Computed values

With r2SCAN, we obtain for the (0001) face of gold in R-3m (d_slab = 14.3 Å) a surface energy of 0.86 J/m2. Measurements on Au (Fm-3m) find a mean surface energy of 1.41 J/m² (at melting point, in vacuum, zero creep).

Calculations on Al4Si4Te3Se in Pm with r²SCAN+rVV10 yield a mean distance from Te to its 3 nearest neighbours of 2.640 Å and a mean distance from Se to its 3 nearest neighbours of 2.473 Å.

Calculations on Cu3Nb2O8 in P-1 with HSE06 (remark: not the ground state) yield a calculated gap between filled and empty levels of 2.930 eV and a largest spin moment on one atom of 0.761 μB. When it is measured, the ordered moment is 0.69 μB (triclinic, polar helicoidal magnetic phase, powder, for Cu, 1.6 K).

With r2SCAN, we obtain for Au substituting for Ni in NiB2VO6 in R-3 (1 in every 4 substituted) (remark: not the ground state; doubtful: the cells may differ in a second way, such as a distortion that only some of them made, so their differences needn't come from the stated change) a density of states within about 0.4 eV of the Fermi level of 0.117 states/eV per atom and a spin polarisation near the Fermi level of 88.62 %.

With PBEsol, we obtain for Hf substituting for Nb (next to 1 C and 5 N) in Nb3Ti5C2N6 in Pm (1 in every 6 substituted) a density of states within about 0.4 eV of the Fermi level of 0.382 states/eV per atom.

Calculations on the (110) face of FeRuZrSc in F-43m (d_slab = 11.1 Å) with r2SCAN yield a density of states within about 0.2 eV of the Fermi level of 0.810 states/eV per atom, a spin polarisation near the Fermi level of -31.00 % and a largest spin moment on one atom of 2.549 μB.

Calculations on In2SnSe in I-42d with PET-OMat-S+D3(BJ) (machine-learned potential) yield a volume of 33.1 Å³/atom.

Calculations on a neutral Ga-on-As antisite (site 4 of 4) in Al6GaP3As4 in Imm2 (pure-element reservoirs, 28-atom supercell) with r²SCAN+D4 yield a formation energy of 3.33 eV.

With PBEsol, we obtain for the (101) face of Ni3Fe2Mn in P4/mmm (d_slab = 7.2 Å) (remark: doubtful) a work function of 4.43 eV.

With HSE06, we obtain for a neutral Zn vacancy (site 1 of 3) in Sr4Zn3Ga in Pmm2 (32-atom cell, from the pure elements) (remark: doubtful: it includes the strain energy of another functional's geometry) a formation energy of 0.62 eV.

Calculations on the (100) face of In2La4O in I4/mmm (d_slab = 7.3 Å) with r²SCAN+D3(BJ) yield a density of states within about 0.2 eV of the Fermi level of 1.197 states/eV per atom.

With r²SCAN+SOC, we obtain for the (100) surface of Hf5CN4 in C2/m (4.6 Å film) (remark: doubtful) a density of states within about 0.2 eV of the Fermi level of 0.387 states/eV per atom.

Calculations on a neutral Si-on-Te antisite in a sheet of Si2Te (in the silicon-rich limit, using a cell of 24 atoms) with HSE06 (remark: doubtful: it includes the strain energy of another functional's geometry) yield a formation energy of 1.42 eV.

Calculations on Al3Ru2 in I4/mmm with LDA yield a density of states within about 0.4 eV of the Fermi level of 0.350 states/eV per atom.

Calculations on Zn2GeO4 in R-3 with PBEsol yield a volume of 13.3 Å³/atom. Experimentally, it has a volume of 13.41 Å³/atom (diffraction).

Calculations on Ti substituting for Zr in Fe3MoZr2 in R-3m (1 in every 12 substituted) with r²SCAN+rVV10 yield a density of states within about 0.4 eV of the Fermi level of 0.714 states/eV per atom, a spin polarisation near the Fermi level of 0.10 %, a net spin moment of the cell of 0.367 μB and a largest spin moment on one atom of 2.516 μB.

With PBEsol, we obtain for La4Ga3Tl in Pmm2 a volume of 27.9 Å³/atom.

With PBEsol, we obtain for the (110) face of AlNiRuMg in F-43m (d_slab = 16.8 Å) a surface energy of 2.02 J/m2.

Calculations on Sc substituting for Ta in Ru3NbTaTi in P4mm (1 in every 4 substituted) with r²SCAN+rVV10 yield a density of states within about 0.4 eV of the Fermi level of 0.701 states/eV per atom.

With HSE06+D3(BJ), we obtain for Cl substituting for S (next to 3 Hf) in HfTaS2Se2 in P3m1 (1 in 8) a density of states within about 0.4 eV of the Fermi level of 0.359 states/eV per atom.

Calculations on the (001) surface of PoSe3 in Im-3m (8.8 Å film) with HSE12s yield a calculated band gap of 0.00 eV.

With PBEsol, we obtain for the (110) face of CuPt in Pmc21 (d_slab = 11.4 Å) a surface energy of 2.14 J/m2.

Calculations on In substituting for Ni in spinel nickel orthogermanate (1 in every 8 substituted) with DD-RSH-CAM (remark: doubtful: the moment doesn't fit the electron count, so bands are partly filled on this k-mesh) yield a calculated widest gap near the Fermi level of 3.507 eV, a calculated gap between filled and empty levels of 0.000 eV, a net spin moment of the cell of 14 μB and a largest spin moment on one atom of 1.843 μB.

With PBEsol+D3, we obtain for a neutral Cd vacancy in Zn2CdBe2Se5 in R3m (40-site supercell) a calculated widest gap near the Fermi level of 1.530 eV and a calculated gap between filled and empty levels of 0.000 eV.

With LDA, we obtain for Ni substituting for Pd in In5PdZr in P4/mmm (1 in every 4 substituted) (remark: doubtful: it includes the strain energy of another functional's geometry) a substitution energy of 0.64 eV.

With HISS, we obtain for Cu substituting for Rh in RhZrAs in Pnma (doped with 12.5% copper) a density of states within about 0.4 eV of the Fermi level of 0.273 states/eV per atom.

Calculations on the (10-10) face of SnZnCa in P63mc (d_slab = 16.0 Å) with r2SCAN yield a density of states within about 0.2 eV of the Fermi level of 0.340 states/eV per atom.

Calculations on NaLiO2 in P-6m2 with OFR2 yield a volume of 10.8 Å³/atom.

Calculations on Cu2Yb in P63/mmc with r²SCAN+rVV10 (remark: doubtful: the average over energy may be far from the value at the Fermi level itself, and can even change the other way) yield a density of states within about 0.4 eV of the Fermi level of 2.647 states/eV per atom.

Calculations on a neutral In-on-Nb antisite in a sheet of NbInO3 (30-site supercell) with r2SCAN (remark: doubtful: differences from other cells or methods may come from unequal k-meshes, smearings or other settings) yield a largest spin moment on one atom of 0.112 μB.

Calculations on the (11-20) face of Ga2SrSi2 in P-3m1 (d_slab = 8.4 Å) with HSE06 yield an ionization potential of 3.44 eV.

With r²SCAN-L, we obtain for Ga3BiSb2Se6Te3 in P31m a calculated band gap of 0.00 eV.